DFT results

Q: What does r2SCAN give for InGa3Al2N6 [Cm, No. 8]?
A: The volume is 11.7 Å³/atom.

Task: estimate the PET-OMat-S (machine-learned potential) result for PtPd2NiSi4 [Pm] (-1.6% biaxial strain in the (001) plane).
Answer: volume 14.2 Å³/atom

Q: What does LAK give for NdCd [Pm-3m] (+2% biaxial strain in the (110) plane)?
A: The volume is 33.9 Å³/atom.

Task: estimate the rev-vdW-DF2 result for NiPSe3 [R3, No. 146] (+1.5% biaxial strain in the (0001) plane).
Answer: volume 21.2 Å³/atom

Task: estimate the r2SCAN+D3(BJ) result for Ga2AlN3 [P3m1, No. 156] (+3% uniaxial strain along [11-20]).
Answer: volume 11.3 Å³/atom

Q: What does PET-OMAD-S (machine-learned potential) give for WGeSi [Pm] (-2% biaxial strain in the (001) plane)?
A: The volume is 13.7 Å³/atom.

Q: What does CHGNet 0.3.0 (machine-learned potential) give for Ta2TiC3 [C2/m] (-3% uniaxial strain along [100])?
A: The volume is 10.9 Å³/atom.

Q: What does SevenNet-0 (machine-learned potential) give for Mg6ZnO7 [R-3m, No. 166]?
A: The volume is 9.7 Å³/atom.

Q: What does WC give for antifluorite Li2S [Fm-3m, No. 225] (+2% biaxial strain in the (001) plane)?
A: The volume is 16.1 Å³/atom.
In the lab, unstrained Li2S (Fm-3m) shows a volume of 15.62 Å³/atom (diffraction).

Task: estimate the PBEsol result for tetrataenite (FeNi) (-2% biaxial strain in the (001) plane).
Answer: volume 10.6 Å³/atom
When unstrained FeNi (P4/mmm) is measured, the volume is 11.49 Å³/atom (diffraction).

Task: estimate the PET-OMat-S (machine-learned potential) result for LiPdSi2 [Cmcm, No. 63].
Answer: volume 15.9 Å³/atom

Q: What does PET-MAD-S 1.6 (machine-learned potential) give for alpha-quartz SiO2 [P3221] (-1% biaxial strain in the (0001) plane)?
A: The volume is 12.4 Å³/atom.
Experiment gives unstrained SiO2 (P3221) a volume of 13.03 Å³/atom (diffraction).

Q: What does PBE give for Pb5STe4 [I4/mmm, No. 139] (+1.5% uniaxial strain along [100])?
A: The volume is 34.0 Å³/atom.

Q: What does PBE give for Ir3Ni3Cd8 [C2/m, No. 12] (+0.8% biaxial strain in the (010) plane)?
A: The volume is 17.9 Å³/atom.

Task: estimate the PBEsol result for Ga2AlAs3 [Cc, No. 9].
Answer: volume 23.0 Å³/atom

Task: estimate the r2SCAN+SOC result for Fe2SSe [P-6m2, No. 187].
Answer: volume 13.3 Å³/atom